{"formula": "In2PoSe2", "sg": "I41md", "xc": "r²SCAN shifted to the HSE06 gap + SOC", "computed optical absorption onset relative to Eg [eV]": 0.08, "direct absorption onset at α = 10 μm⁻¹ [eV]": 2.41, "α_dir(589 nm) [per μm]": 4.3, "ideal solar cell efficiency for a 0.5 μm thick absorber with direct absorption only [%]": 28.8}
{"formula": "Y2NiAuAl6", "sg": "P4mm", "xc": "DFT (r2SCAN)", "Y 4d partial density of states at the Fermi level per eV per Y atom": 0.65, "Ni 3d partial density of states at the Fermi level per eV per Ni atom": 0.32, "Au 5d partial density of states at the Fermi level per eV per Au atom": 0.065, "Al 3p partial density of states at the Fermi level per eV per Al atom": 0.24}
{"formula": "Sr2CaAu6", "sg": "P6/mmm", "xc": "DFT (r2SCAN)", "electronic density of states at the Fermi level N(EF) [per eV per atom]": 0.31}
{"formula": "YAg5S4", "sg": "Immm", "xc": "DFT (r2SCAN)", "energy separation ΔE to the next valence band [eV]": 0.09}
{"formula": "Ba4CaZr5O15", "sg": "P4/mmm", "xc": "DFT (r2SCAN)", "Ba 5p PDOS per atom integrated over occupied states": 5.9, "mean energy of the filled barium 5p states measured from the valence band edge [eV]": -10.75, "Zr 4d PDOS per atom integrated over occupied states": 1.8, "mean energy of the filled zirconium 4d states measured from the valence band edge [eV]": -2.84, "O 2p PDOS per atom integrated over occupied states": 5.1, "mean energy of the filled oxygen 2p states measured from the valence band edge [eV]": -1.76}
{"formula": "Nb6WPd", "sg": "I4/mmm", "xc": "DFT (r2SCAN)", "bulk modulus [GPa]": 198}
{"formula": "Ba2GaMoO6", "sg": "I4/mmm", "xc": "r²SCAN+U", "bulk modulus [GPa]": 163}
{"formula": "BaLaAl2Ge", "sg": "Cmcm", "xc": "DFT (r2SCAN)", "⟨q_Bader⟩(Ba) [e]": 1.11, "⟨q_Bader⟩(La) [e]": 1.36, "⟨q_Bader⟩(Al) [e]": -0.17, "⟨q_Bader⟩(Ge) [e]": -2.12}
{"formula": "Ti2TcGa", "sg": "P4/mmm", "xc": "DFT (r2SCAN)", "Im ε_inter at ħω = 3 eV": 30, "Im ε_inter at ħω = 5 eV": 12}
{"formula": "Ba3UZr2O9", "sg": "P-3m1", "xc": "r²SCAN+U shifted to the HSE06 gap", "computed optical absorption onset relative to Eg [eV]": 0.05, "direct absorption onset at α = 10 μm⁻¹ [eV]": 5.77, "α_dir(589 nm) [per μm]": 1.9, "ideal solar cell efficiency for a 0.5 μm thick absorber with direct absorption only [%]": 22.8}
{"formula": "Ta4VMn5", "sg": "P4/mmm", "xc": "DFT (r2SCAN)", "first-neighbor distance r(V–Mn) [Å]": 2.59, "first-neighbor distance r(Ta–Mn) [Å]": 2.62}
{"formula": "ThMgPd2Ge2", "sg": "P-3m1", "xc": "DFT (r2SCAN)", "first-neighbor distance r(Pd–Ge) [Å]": 2.53, "first-neighbor distance r(Mg–Pd) [Å]": 2.79, "first-neighbor distance r(Th–Ge) [Å]": 3.13}
{"formula": "Pd3Tl2S2", "sg": "R-3m", "xc": "DFT (r2SCAN)", "real relative permittivity (n² − k²) at 633 nm": -1.4, "imaginary permittivity ε″ at 633 nm": 10}
{"formula": "La2Cu3Zn5", "sg": "Ibam", "xc": "DFT (r2SCAN)", "average Bader volume per La atom [Å^3]": 22.4, "average Bader volume per Cu atom [Å^3]": 16.9, "average Bader volume per Zn atom [Å^3]": 17.3}
{"formula": "LuPt2Si2", "sg": "P4/nmm", "xc": "DFT (r2SCAN)", "V/N [Å^3/atom]": 16.7, "experimental value": "LuPt2Si2 (I4/mmm): volume = 16.67 Å³/atom (diffraction)"}
{"formula": "Rb2LiYSb2", "sg": "Ibam", "case": "121Sb Mössbauer spectrum", "xc": "r²SCAN+rVV10", "δ(Sb) relative to InSb [mm/s]": 1.24, "antimony nuclear quadrupole coupling e²Qq [mm/s]": -4.94, "zz component of the Sb electric-field-gradient tensor in its principal axis system [×10²¹ V/m²]": 11.3, "η of the EFG at Sb": 0.26}